DFT results

Crystal, Symmetry, Case, Theory, Volume [Å³/atom], experiment
Cs2LiBiCl6, Fm-3m, -, r²SCAN, 29.8, -
BaZn3Si, I4mm, -, SCAN, 20.7, -
TaRu₅Al₄, P4/mmm, -, PET-MAD-S 1.6 (machine-learned potential), 13.8, -
Sn₅C, I4̄m2, -, optB88-vdW, 29.0, -
MgTi₅Al₂, Cmmm, -, EAM (force field), 18.5, -
rutile MoO2, P42/mnm, -, r²SCAN, 11.4, volume 11.02 Å³/atom (diffraction)
InHfSb, P4/nmm, -, GGA-PBEsol, 23.6, -
Sn3SiGe4, Cm, at 1 GPa, HSE, 26.5, -
SnCd₂Hg₂Se₅, I4̄m2, -, r2SCAN+SOC, 30.7, -
ZnMoN₂, P6₃mc, +3% equibiaxial strain in (101̄0), PET-MAD-S 1.6 (machine-learned potential), 11.0, -
Ge₄As₃P, I4mm, -, r²SCAN, 19.7, -
orthorhombic Cu2GeSe3, Imm2, +0.5% biaxial strain in the (010) plane, HSE, 22.0, "unstrained Cu2GeSe3 (Cc): volume 21.48 Å³/atom (293 K, diffraction)"